β-SrSi2 (I41/amd) by DFT (r2SCAN) → formation energy -0.4 eV per atom [experimental value: formation enthalpy -120.9 kJ/mol (298 K, Knudsen effusion mass spectrometry and weight loss)]
Mn9O8Br2 (P-4m2) by r2SCAN+U (remark: the magnetic order is undecided) → largest atomic moment 4.02 μB, magnetisation 0.20 T, lead of parallel spins over the best other order -163 meV per magnetic atom
RuBe2 (P-62m) by DFT (r2SCAN) → density 6.26 g/cm³, cohesive energy 4.61 eV/atom, states at Fermi level 0.459 per eV per atom
Ba3Ho4O9 (R32) by DFT (PBEsol) → formation energy -3.3 eV per atom